DFT-PBE predicts that Ti2AlSe4 [Fd-3m] (at 9 GPa) (remark: doubtful) has a magnetic moment of 0.09 μ_B/atom. GFN1-xTB (tight binding) gives rutile titania (+1% strain applied along the [001] axis) a calculated VBM–CBM gap of 1.47 eV. When unstrained TiO2 (rutile, P42/mnm) is measured, the band gap is 3.0 eV (direct). DFT-PBEsol predicts that hexagonal carbon dioxide [No. 181] has a D_calc of 3.009 g/cm^3, a mean nearest-neighbour (NN) spacing of 1.389 Å, a unit-cell parameter a of 4.258 Å, a lattice parameter c of 4.640 Å and an average C-site bond length (4 nearest neighbors) of 1.389 Å. In experiments on CO2 (dry ice, Pa-3), the density is 1560 kg/m³. LAK predicts that tetragonal MnCoNi6 [No. 123] (+1.6% isotropic strain within the (001) plane) has a density of states at the Fermi energy of 0.731 states/eV per atom, an electron spin polarization in an energy window around EF of -66.45 % and a maximum spin magnetic moment on a single atom of 3.672 μB. PBE+D3(BJ) gives hexagonal ordered GaSe0.5S0.5 [No. 187] (+2% strain applied along the [1-100] axis) a ⟨ε⊥⟩ of -0.448 %. MS2 predicts that a nanosheet of Ti3SeS5 (remark: doubtful: so small a gap may close between the k-points) has a calculated VBM–CBM gap of 0.04 eV. DFT-PBE gives trigonal TaNBr [No. 164] a N(E) within ~0.4 eV of EF of 0.523 states/eV per atom. MACE-MPA-0 (machine-learned potential) gives tetragonal CoAg [No. 99] a volume of 14.6 A^3/atom. DFT-PBEsol predicts that RuCoNiSi6 [P3m1] (-1% uniaxial strain along [1-100]) has a unit-cell parameter a of 3.798 Å, a lattice parameter c of 9.541 Å, a D_calc of 5.357 g/cm^3, a mean nearest-neighbour (NN) spacing of 2.310 Å, a d_min(Co–first shell) of 2.257 Å and a longest Co–neighbour distance in the first coordination sphere of 2.343 Å. DFT (LDA) gives Co [Fd-3m] (remark: doubtful) a bulk modulus B of 222 GPa. Experiment gives Co (hcp, P63/mmc) a bulk modulus of 191.4 GPa. HSE06@PBE gives monoclinic tantala [No. 12] (+0.8% strain applied along the [010] axis) a calculated smallest valence-to-conduction band gap at the same k-point of 5.105 eV. As measured, unstrained Ta2O5 (Amm2) has a band gap of 4.0 eV (powder, diffuse reflectance). PET-MAD-S 1.6 (machine-learned potential) predicts that GaBPSb [P3m1] (-0.8% biaxial strain in the (10-10) plane) has an E_strain of 1.544 meV atom⁻¹ and a mean in-plane stress σ∥ (positive = tensile) of -1.698 GPa. DFT-PBE predicts that cubic Hf4Co7Ge6 [No. 229] has a D_calc of 10.74 g/cm^3, a mean nearest-neighbour (NN) spacing of 2.513 Å, a unit-cell parameter a of 7.847 Å and an average Hf-site bond length (12 nearest neighbors) of 2.800 Å. SevenNet-0 (machine-learned potential) predicts that trigonal ordered MgSe0.75Te0.25 [No. 156] has a ΔHf of -1.15 eV per atom. DFT-r2SCAN predicts that trigonal AuCuSnBi [No. 156] (+2% isotropic strain within the (11-20) plane) has a volume of 22.5 A^3/atom. DFT-PBE predicts that inverse perovskite Ti3InN (+2.25% strain applied along the [110] axis) has an E_strain of 0.677 meV atom⁻¹ and a uniaxial tensile stress (negative in compression) of 1.585 GPa. DFT-PBE predicts that rhombohedral Nb3N2 [No. 166] (lattice fixed to that of Hf3N2) has a mean nearest-neighbour (NN) spacing of 2.235 Å and a mean distance between the Nb site and its first-shell neighbors of 2.254 Å. DFT-PBE predicts that tetragonal ordered GaTe0.5S0.5 [No. 123] has a volume of 22.6 A^3/atom. DFT-PBE predicts that InSc3O6 [Pm] (at 8 GPa) (remark: doubtful) has an orientationally averaged effective hole mass (harmonic average) of 1.371 m_e. DFT-r2SCAN gives trigonal SnSi2 [No. 156] a unit-cell parameter a of 4.073 Å, a lattice parameter c of 20.48 Å, a D_calc of 3.948 g/cm^3 and a mean nearest-neighbour (NN) spacing of 2.467 Å. MS2 gives ScInO3 [R32] an electron effective mass m* of 0.35 m_e. DFT (LDA) predicts that Cd3ZnSe4 [P-43m] has a min. optical phonon freq. at Γ (imag. as negative) of 41.84 cm-1. DFT-PBE predicts that ScAl3B2N6 [P3m1] has a unit-cell parameter a of 3.019 Å, a lattice parameter c of 14.82 Å, a D_calc of 3.287 g/cm^3, a mean nearest-neighbour (NN) spacing of 1.752 Å, a d_min(Al–first shell) of 1.857 Å and a longest Al–neighbour distance in the first coordination sphere of 1.913 Å. DFT-PBEsol gives tetragonal Fe3Co3Pb2C2 [No. 115] a ΔHf of 0.22 eV per atom. PET-OMat-S (machine-learned potential) gives monoclinic VSiC2 [No. 6] (remark: without LO-TO splitting) a maximum zone-center phonon frequency (no LO-TO splitting) of 775 cm-1. DFT-PBE predicts that a nanosheet of Ba3SnO4 (remark: doubtful) has an ionization potential (IP) of 3.39 eV. DFT-PBEsol gives hexagonal zirconium mononitride [No. 194] (remark: doubtful: it includes the strain energy of another functional's geometry) a ΔHf of -2.15 eV per atom. In the lab, ZrN (Fm-3m) shows a formation enthalpy of -87 kcal/mol (298 K). DFT (LDA) predicts that Li2ZrWO6 [R3] (remark: doubtful: it includes the strain energy of another functional's geometry) has a ΔHf of -2.90 eV per atom. DFT-PBEsol gives monoclinic ordered TiGe0.5Si1.5 [No. 5] (-3% isotropic strain within the (001) plane) a N(E) within ~0.2 eV of EF of 0.372 states/eV per atom and a mean in-plane stress σ∥ (positive = tensile) of -11.73 GPa. DFT-r2SCAN gives triclinic TiSi2GeO8 [No. 2] (12 GPa) (remark: doubtful) an electron effective mass m* of 2.29 m_e. DFT-PBEsol predicts that orthorhombic InAlPSb [No. 25] (lattice fixed to that of InGaPSb) has a ΘD (elastic) of 281.8 K. LAK predicts that tetragonal BaZnPF [No. 129] has a ΔHf of -2.15 eV per atom.